Simulation summary

According to HSE, TaKBr6 (space group F-43m, no. 216) has a calculated VBM–CBM gap of 2.72 eV.

According to r²SCAN, Sc4AsP2 (space group C2/c, no. 15) has a calculated VBM–CBM gap of 0.00 eV.

According to HSE, HgBaO2 (space group P-6m2, no. 187) has a calculated VBM–CBM gap of 3.80 eV.

At the HSE level, PdNa2C2 (space group Immm, no. 71) shows a calculated VBM–CBM gap of 1.55 eV. In the lab, PdNa2C2 (P-3m1) shows a smallest direct gap of 2.09 eV (powder, diffuse reflectance).

According to r2SCAN+rVV10, Bi2AuRb5 (space group C2/m, no. 12) has a calculated VBM–CBM gap of 0.39 eV.

According to HSE, W3O4Cl8 (space group P1, no. 1) has a calculated VBM–CBM gap of 1.35 eV.

At the r²SCAN level, SiB4CO6 (space group F-43m, no. 216) shows a calculated VBM–CBM gap of 4.73 eV.

At the r²SCAN level, La2BrCl2 (space group C2/m, no. 12) shows a calculated VBM–CBM gap of 0.43 eV.

According to GGA-PBE, CoTiSi (space group Pnma, no. 62) has a calculated VBM–CBM gap of 0.00 eV.

According to HSE, potassium calcium fluorocarbonate (space group P-6m2, no. 187) has a calculated VBM–CBM gap of 6.17 eV.

At the HSE level, MnNiS2 (space group Pmc2_1, no. 26) shows a calculated VBM–CBM gap of 0.24 eV.

According to DD-r2SCANH, monoclinic Berthollet's salt has a calculated VBM–CBM gap of 10.44 eV. As measured, it has a band gap of 8.0 eV (reflection and photoemission yield spectra).

According to HSE, CsTaTe3 (space group P63/mmc) has a calculated VBM–CBM gap of 0.00 eV.

At the HSE level, Ra2LaBiO6 (space group R-3) shows a calculated VBM–CBM gap of 3.61 eV.

According to r²SCAN, Li7MoTc5O24 (space group Pmn21) has a calculated VBM–CBM gap of 2.65 eV.

At the HSE level, BiCdTe2Br (space group C2/m) shows a calculated VBM–CBM gap of 1.48 eV.

At the r2SCAN+rVV10 level, FeCsSbBr6 (space group P-1, no. 2) shows a calculated VBM–CBM gap of 0.79 eV.

At the HSE level, SnMgCa2S4 (space group P4/mmm, no. 123) shows a calculated VBM–CBM gap of 0.00 eV.

At the DD-r2SCANH with spin-orbit coupling level, HgRb2F4 (space group I4/mmm, no. 139) shows a calculated VBM–CBM gap of 6.34 eV.

According to HSEsol, ZnCuNaS2 (space group P2_1/m, no. 11) has a calculated VBM–CBM gap of 1.77 eV.

At the r²SCAN level, Cs2AsF5 (space group I4mm, no. 107) shows a calculated VBM–CBM gap of 5.26 eV.

According to r2SCAN+rVV10, MgCaP2Se6 (space group R-3, no. 148) has a calculated VBM–CBM gap of 2.45 eV.

According to HSE, NaLi5F6 (space group C2/m) has a calculated VBM–CBM gap of 10.59 eV.

At the HSE level, Sc2ICl2 (space group C2/m, no. 12) shows a calculated VBM–CBM gap of 1.05 eV.